Calculated properties

WC gives ZrW2TiSi4 (space group Pm) (+4.5% shear strain between [010] and [001]) a computed band gap of 0.00 eV. revPBE predicts that a sheet of HfZrS2Se2 (+1% biaxial strain in its plane) has a computed direct gap E_g,dir of 0.845 eV. SevenNet-l3i5 (machine-learned potential) predicts that LuInGa2O6 (space group P-3m1) (remark: without LO-TO splitting) has an ω_max(Γ) of 641 cm-1. SevenNet-0 (machine-learned potential) gives Ca2MgZn3O6 (space group R3, No. 146) an atomic volume of 14.0 Å³/atom. PET-MAD-S 1.6+D3(BJ) (machine-learned potential) gives Li8HfO6 (space group R-3) an atomic volume of 8.6 Å³/atom. DFT-PBE predicts that Cu2ZnSnS4 (space group I-42m, No. 121) (+0.8% biaxial strain parallel to (100)) has an atomic volume of 20.6 Å³/atom. Experiment gives unstrained Cu2ZnSnS4 (I-4) a volume of 20.02 Å³/atom (293 K, diffraction). PBE+U predicts that Ni3SnO6 (space group R3, No. 146) has a total magnetic moment per atom of 0.40 μB per atom. DFT-PBEsol predicts that Nb3Mo3PtAl (space group Pmm2, No. 25) (-2% strain applied along the [100] axis) has an average DOS within approximately ±0.2 eV of the Fermi level of 1.125 states/eV per atom, a strain energy E_s of 7.909 meV per atom and a uniaxial normal stress (compression negative) of -7.828 GPa. DFT-PBE predicts that WRuO4 (space group Cmmm, No. 65) (-0.75% biaxial strain parallel to (100)) has an atomic volume of 10.9 Å³/atom. PET-OMAD-S (machine-learned potential) predicts that Na2CuCl3 (space group P-3m1, No. 164) has an atomic volume of 19.5 Å³/atom. SevenNet-l3i5 (machine-learned potential) gives La6ZnPbC2 (space group P4/mmm, No. 123) a lowest optical phonon frequency at Γ (imaginary shown as negative) of -112.2 cm-1. DFT-PBEsol predicts that Ti (space group P6/mmm) has an average DOS within approximately ±0.2 eV of the Fermi level of 0.948 states/eV per atom, an average Fermi velocity of 2.351 10⁵ m/s, a modulus of rigidity (Hill average) of 61.40 GPa, a Hill-averaged Young's modulus of 157.6 GPa, an elastic constant C11 of 205.5 GPa and an elastic constant C12 of 92.38 GPa. As measured, it has a shear modulus of 60 GPa (polycrystal, resonant ultrasound), a Young's modulus of 152 GPa (polycrystal, resonant ultrasound), a C11 of 178.9 GPa (300 K, measured polycrystal stiffness) and a C12 of 90.2 GPa (300 K, measured polycrystal stiffness). GFN1-xTB (tight binding) gives ZrMoS4 (space group P-6m2, No. 187) (-1.6% biaxial strain parallel to (0001)) (remark: doubtful: it relaxed to a cell whose proportions differ from the given one's by over 8%) a computed direct gap E_g,dir of 0.798 eV. DFT (LDA) gives Ga3AlAs4 (space group P3m1, No. 156) (+1.2% strain applied along the [0001] axis) an atomic volume of 22.4 Å³/atom. DFT-PBEsol predicts that FeCoNi (space group Imm2, No. 44) (-1% strain applied along the [100] axis) has a d_max from Co to its first coordination shell of 2.496 Å and a mean transverse strain ε_trans of 0.305 %. AM05 predicts that BaSnTi2O6 (space group Pmm2, No. 25) has a computed band gap of 1.79 eV. GW (G₀W₀@PBE) gives TiHfO4 (space group Cmmm, No. 65) (cell parameters taken from SnHfO4) a computed direct gap E_g,dir of 3.445 eV. rev-vdW-DF2 gives SnBr2 (space group P-3m1, No. 164) an elastic constant C33 of 18.91 GPa, an elastic constant C44 of 7.39 GPa and an isotropic Poisson ratio (VRH) of 0.296. rev-vdW-DF2 gives SnPbCl4 (space group P2/m, No. 10) an atomic volume of 30.5 Å³/atom. DFT-PBE predicts that Pd has an average DOS within approximately ±0.2 eV of the Fermi level of 2.236 states/eV per atom, an average Fermi velocity of 2.721 10⁵ m/s, a modulus of rigidity (Hill average) of 40.18 GPa, a Hill-averaged Young's modulus of 111.8 GPa, an elastic constant C11 of 196.3 GPa and an elastic constant C12 of 157.0 GPa. Experimentally, it has a shear modulus of 44 GPa (ultrasonic pulse-echo overlap), a Young's modulus of 117 GPa (cold worked), a C11 of 234.1 GPa (fcc, 0 K) and a C12 of 176.04 GPa (single crystal, 300 K). DFT-PBE predicts that HgMnSe2 (space group P3m1, No. 156) has a computed band gap of 0.00 eV. HSE06@PBE gives CsCl-type TlCl a computed band gap of 2.57 eV. Experimentally, TlCl (Pm-3m) has a band gap of 3.22 eV (indirect). WC predicts that FeCoPtRh (space group Pmmm, No. 47) has an average DOS within approximately ±0.2 eV of the Fermi level of 1.194 states/eV per atom, an average Fermi velocity of 2.902 10⁵ m/s, a spin polarization near the Fermi level of 0.59 % and a maximum spin magnetic moment on a single atom of 2.868 μ_B. DFT-PBEsol gives Fe6GaSb (space group P-6m2, No. 187) (in the ferromagnetic phase) an average DOS within approximately ±0.2 eV of the Fermi level of 0.708 states/eV per atom, a spin polarization near the Fermi level of -14.91 % and a maximum spin magnetic moment on a single atom of 2.300 μ_B.